First-principles data

Formula & Symmetry & System & experimental value & Functional & Result \\
\hline
AuBiTe2 & R3m & - & - & DFT (PBEsol) & crystallographic density D$_x$ 9.787 g/cm³; ⟨d$_{NN}$⟩ 2.925 Å; a-axis length 4.080 Å; average Au-site bond length (4 nearest neighbors) 2.845 Å \\
fluorite MgF2 & Fm-3m & - & MgF2 (sellaite, P42/mnm): density = 3.15 g/cm³ (given as specific gravity) & DFT (PBE) & crystallographic density D$_x$ 3.302 g/cm³; ⟨d$_{NN}$⟩ 2.167 Å; a-axis length 5.004 Å; average Mg-site bond length (8 nearest neighbors) 2.167 Å \\
Pb$_4$SnTe$_6$Zn & #164 & - & - & DFT (PBE) & crystallographic density D$_x$ 7.465 g/cm³; ⟨d$_{NN}$⟩ 3.176 Å; a-axis length 4.525 Å; lattice constant c 22.31 Å; average Zn-site bond length (6 nearest neighbors) 3.010 Å \\
AlO$_6$Y$_3$ & #8 & - & - & DFT (PBE) & crystallographic density D$_x$ 4.356 g/cm³; ⟨d$_{NN}$⟩ 2.028 Å; a-axis length 12.12 Å; unit-cell parameter b 3.402 Å; lattice constant c 7.549 Å; conventional unit cell angle β 107.3 ° \\
ordered In$_{0.5}$Ga$_{0.5}$Te & #187 & - & - & PBE+D3(BJ) & crystallographic density D$_x$ 5.629 g/cm³; ⟨d$_{NN}$⟩ 2.691 Å; a-axis length 4.184 Å; lattice constant c 17.11 Å; average Te-site bond length (3 nearest neighbors) 2.772 Å \\
SnSiO4 & F-43m & - & - & DFT (PBE) & crystallographic density D$_x$ 2.550 g/cm³; ⟨d$_{NN}$⟩ 1.678 Å \\
T1-phase NaNbO3 & Cmcm & - & NaNbO3 (orthorhombic, Pbcm): density = 4.55 g/cm³ & DFT (r2SCAN) & crystallographic density D$_x$ 4.629 g/cm³; ⟨d$_{NN}$⟩ 2.073 Å; a-axis length 7.714 Å; unit-cell parameter b 7.802 Å; lattice constant c 7.815 Å; smallest separation between any niobium atom and another atom 1.981 Å \\
Ga4AlP2Sb3 & R3m & - & - & DFT (PBEsol) & crystallographic density D$_x$ 4.821 g/cm³; ⟨d$_{NN}$⟩ 2.475 Å; a-axis length 4.142 Å; lattice constant c 50.99 Å; average P-site bond length (4 nearest neighbors) 2.451 Å \\
A15 Cr$_3$Ge & - & - & density = 7.28 g/cm³ (cubic), a = 4.614 Å (β-W type) & DFT (PBEsol) & crystallographic density D$_x$ 8.177 g/cm³; ⟨d$_{NN}$⟩ 2.331 Å; a-axis length 4.528 Å; average Ge-site bond length (12 nearest neighbors) 2.531 Å \\
CSi & #187 & - & CSi (α (2H), P63mc): density = 3.18 g/cm³ (single crystal, whiskers) & DFT (PBEsol) & crystallographic density D$_x$ 3.715 g/cm³; ⟨d$_{NN}$⟩ 2.082 Å; a-axis length 2.845 Å; lattice constant c 2.558 Å; smallest separation between any silicon atom and another atom 2.082 Å \\
In2AlSb2As & P3m1 & - & - & DFT (PBEsol) & crystallographic density D$_x$ 5.199 g/cm³; ⟨d$_{NN}$⟩ 2.639 Å; a-axis length 4.429 Å; lattice constant c 10.81 Å; average Sb-site bond length (4 nearest neighbors) 2.752 Å \\
O$_8$SiZr$_3$ & #166 & - & - & DFT (PBEsol) & crystallographic density D$_x$ 5.719 g/cm³; ⟨d$_{NN}$⟩ 1.898 Å; a-axis length 6.907 Å; lattice constant c 9.060 Å; average Zr-site bond length (6 nearest neighbors) 2.183 Å \\
Pb3HfZr2O9 & Cmmm & - & - & DFT (PBEsol) & crystallographic density D$_x$ 8.828 g/cm³; ⟨d$_{NN}$⟩ 2.181 Å; a-axis length 5.839 Å; unit-cell parameter b 17.64 Å; lattice constant c 4.114 Å; average Zr-site bond length (6 nearest neighbors) 2.073 Å \\
N$_2$O$_8$Zn$_3$ & #14 & - & - & DFT (PBEsol) & crystallographic density D$_x$ 4.567 g/cm³; ⟨d$_{NN}$⟩ 1.521 Å; a-axis length 4.628 Å; unit-cell parameter b 8.828 Å; lattice constant c 7.767 Å; conventional unit cell angle β 126.2 ° \\
ClNa & #194 & initially P$\bar{6}$2m & ClNa (Fm-3m): density = 2.165 g/cm³ (printed as relative density) & DFT (PBE) & crystallographic density D$_x$ 2.064 g/cm³; ⟨d$_{NN}$⟩ 2.871 Å; a-axis length 3.918 Å; lattice constant c 7.076 Å; smallest separation between any sodium atom and another atom 2.871 Å \\
Cs$_2$I$_6$InK & #225 & biaxially strained by +2.4% in the (001) plane & - & DFT (r2SCAN) & crystallographic density D$_x$ 3.863 g/cm³; ⟨d$_{NN}$⟩ 3.273 Å; shortest K–neighbor distance in the first coordination shell 3.309 Å; maximum first-shell bond length around potassium 3.442 Å; lattice strain perpendicular to the (001) planes -0.788 % \\
Mo & #225 & - & Mo (bcc, Im-3m): density = 10.19 g/cm³ & DFT (PBEsol) & crystallographic density D$_x$ 10.25 g/cm³; ⟨d$_{NN}$⟩ 2.802 Å; a-axis length 3.962 Å; average Mo-site bond length (12 nearest neighbors) 2.802 Å \\
BiO$_3$Rb & #221 & [110] axis strained uniaxially by -2.4% & - & DFT (PBEsol) & crystallographic density D$_x$ 7.424 g/cm³; ⟨d$_{NN}$⟩ 2.286 Å; shortest Bi–neighbor distance in the first coordination shell 2.118 Å; maximum first-shell bond length around bismuth 2.136 Å; ⟨ε$_⊥$⟩ 0.613 % \\
beta-BrHfN & - & - & a = 3.61, c = 29.294 Å (single crystal, single-crystal X-ray diffraction) & PBE+D3(BJ) & crystallographic density D$_x$ 8.284 g/cm³; ⟨d$_{NN}$⟩ 2.370 Å; a-axis length 3.599 Å; lattice constant c 29.20 Å; average Br-site bond length (6 nearest neighbors) 3.022 Å \\
NbSi$_4$TiW$_2$ & #25 & - & - & DFT (PBE) & crystallographic density D$_x$ 8.440 g/cm³; ⟨d$_{NN}$⟩ 2.583 Å; a-axis length 3.017 Å; unit-cell parameter b 7.783 Å; lattice constant c 5.202 Å; average Nb-site bond length (12 nearest neighbors) 2.835 Å \\
zinc-blende NSc & - & - & NSc (cubic, Fm-3m): density = 4.21 g/cm³ (theoretical (fully dense) density) & DFT (PBEsol) & crystallographic density D$_x$ 3.437 g/cm³; ⟨d$_{NN}$⟩ 2.099 Å; a-axis length 4.848 Å; average Sc-site bond length (4 nearest neighbors) 2.099 Å \\
GeHgTe$_2$ & #166 & - & - & DFT (PBEsol) & crystallographic density D$_x$ 8.375 g/cm³; ⟨d$_{NN}$⟩ 2.945 Å; a-axis length 4.197 Å; lattice constant c 20.61 Å; average Ge-site bond length (6 nearest neighbors) 2.919 Å \\
TiTa5C6 & P-3m1 & - & - & DFT (PBEsol) & crystallographic density D$_x$ 13.12 g/cm³; ⟨d$_{NN}$⟩ 2.207 Å; a-axis length 3.130 Å; lattice constant c 15.29 Å; average Ti-site bond length (6 nearest neighbors) 2.187 Å \\
O$_4$SiZr & #115 & - & O4SiZr (zircon, I41/amd): density = 4.7 g/cm³ (mineral) & DFT (PBE) & crystallographic density D$_x$ 4.773 g/cm³; ⟨d$_{NN}$⟩ 1.878 Å; a-axis length 3.326 Å; average Si-site bond length (4 nearest neighbors) 1.806 Å \\
Cl$_8$SbTa & #10 & - & - & PBE+D3(BJ) & crystallographic density D$_x$ 3.614 g/cm³; ⟨d$_{NN}$⟩ 2.400 Å; a-axis length 5.886 Å; unit-cell parameter b 7.236 Å; lattice constant c 6.336 Å; conventional unit cell angle β 93.16 ° \\
wurtzite InP & P63mc & - & InP (F-43m): density = 4.787 g/cm³ (300 K); InP (P63mc): a = 4.142, c = 6.801 Å (nanostructure, X-ray diffraction) & DFT (PBE) & crystallographic density D$_x$ 4.578 g/cm³; ⟨d$_{NN}$⟩ 2.578 Å; a-axis length 4.206 Å; lattice constant c 6.901 Å; average In-site bond length (4 nearest neighbors) 2.580 Å \\
Hf$_3$N$_5$V$_2$ & #71 & - & - & DFT (r2SCAN) & crystallographic density D$_x$ 10.84 g/cm³; ⟨d$_{NN}$⟩ 2.199 Å; a-axis length 3.139 Å; unit-cell parameter b 4.418 Å; lattice constant c 15.63 Å; average Hf-site bond length (6 nearest neighbors) 2.212 Å \\
Sr2AlBiO6 & P4/mmm & - & - & DFT (r2SCAN) & crystallographic density D$_x$ 6.515 g/cm³; ⟨d$_{NN}$⟩ 2.109 Å; a-axis length 4.031 Å; lattice constant c 7.956 Å; average Bi-site bond length (6 nearest neighbors) 2.031 Å \\
alpha′-Ag$_3$In & #221 & biaxially strained by +1.5% in the (110) plane & - & DFT (PBEsol) & crystallographic density D$_x$ 10.10 g/cm³; ⟨d$_{NN}$⟩ 2.890 Å; shortest Ag–neighbor distance in the first coordination shell 2.890 Å; maximum first-shell bond length around silver 2.970 Å; lattice strain perpendicular to the (110) planes -1.245 % \\
ordered Sc$_{0.5}$Ga$_{0.5}$N & #123 & - & - & DFT-LDA & crystallographic density D$_x$ 5.804 g/cm³; ⟨d$_{NN}$⟩ 2.163 Å; a-axis length 3.059 Å; lattice constant c 4.362 Å; average Ga-site bond length (6 nearest neighbors) 2.169 Å \\
Ag$_2$AuSn$_3$ & #42 & - & - & DFT (PBEsol) & crystallographic density D$_x$ 10.05 g/cm³; ⟨d$_{NN}$⟩ 2.837 Å; a-axis length 5.544 Å; unit-cell parameter b 9.605 Å; lattice constant c 9.544 Å; average Sn-site bond length (15 nearest neighbors) 3.310 Å \\
AlC$_2$GaZr$_4$ & #187 & - & - & DFT (PBEsol) & crystallographic density D$_x$ 5.989 g/cm³; ⟨d$_{NN}$⟩ 2.460 Å; a-axis length 3.296 Å; lattice constant c 14.32 Å; average Zr-site bond length (3 nearest neighbors) 2.279 Å \\